Ca3Ge0.619Sn0.381O (Pm-3m), random alloy by r2SCAN → volume 21.4 Å³ per atom
MoxV1−xSi2 (x = 0.762) (P6_222), disordered solid solution by r2SCAN → volume 13.1 Å³ per atom
C14H14CoN2O8 (P-1) by r2SCAN+rVV10 → volume 8.7 Å³ per atom; vs observed: volume = 9.29 Å³/atom (293 K, diffraction)
L12-ordered CoPt3 by r2SCAN → volume 14.5 Å³ per atom; vs observed: volume = 14.06 Å³/atom (diffraction)
zircon-type ZrSiO4 by r2SCAN → volume 10.9 Å³ per atom; vs observed: volume = 10.88 Å³/atom (diffraction)
Cr2.25Ta0.75B4 (Immm), disordered solid solution by r2SCAN → volume 8.8 Å³ per atom
wurtzite BP (P63mc) by r2SCAN → volume 11.7 Å³ per atom; vs observed: BP (F-43m): volume = 11.77 Å³/atom (diffraction)
fresnoite-type Ba2VSi2O8 by r2SCAN+U → volume 14.6 Å³ per atom; vs observed: volume = 14.53 Å³/atom (diffraction)
(SrxCa1−x)2SiO4 (x = 0.375) (P2_1/c), disordered solid solution by r2SCAN → volume 13.0 Å³ per atom
K2NiF4-type Ba2RuO4 (I4/mmm) by r2SCAN → volume 15.3 Å³ per atom
CuAlxIn1−xS2 (x = 0.75) (I-42d), disordered solid solution by r2SCAN → volume 19.0 Å³ per atom
CuAl0.375Ga0.625S2 (I-42d), random alloy by r2SCAN → volume 18.5 Å³ per atom
nickelphosphide (trinickel phosphide) by r2SCAN → volume 10.6 Å³ per atom; vs observed: volume = 10.98 Å³/atom (diffraction)
alpha-strontium monoaluminate by r2SCAN → volume 13.7 Å³ per atom; vs observed: volume = 13.71 Å³/atom (diffraction)
Sr4Ir0.25Pd0.75O6 (R-3c), disordered solid solution by r2SCAN → volume 14.8 Å³ per atom
Sn(S1−xTex)2 (x = 0.1295) (P-3m1), disordered solid solution by r2SCAN+rVV10 → volume 24.7 Å³ per atom
LaOS (Cmce) by r2SCAN → volume 19.6 Å³ per atom; vs observed: volume = 19.43 Å³/atom (diffraction)
TlPaI6 (C2/m) by r2SCAN+rVV10 → volume 45.9 Å³ per atom
Ag3PSe4 (Pmn21) by r2SCAN → volume 24.4 Å³ per atom
Cu2GeTeS2 (Imm2) by r2SCAN → volume 20.9 Å³ per atom
PtTeBr2 (P-1) by r2SCAN+rVV10 → volume 26.8 Å³ per atom
PaSeBr (Pmmn) by r2SCAN+rVV10 → volume 29.9 Å³ per atom
WxPt1−xSe2 (x = 0.95) (P6_3/mmc), disordered solid solution by r2SCAN+rVV10 → volume 20.9 Å³ per atom
ScCrC2 (P63/mmc) by r2SCAN → volume 10.4 Å³ per atom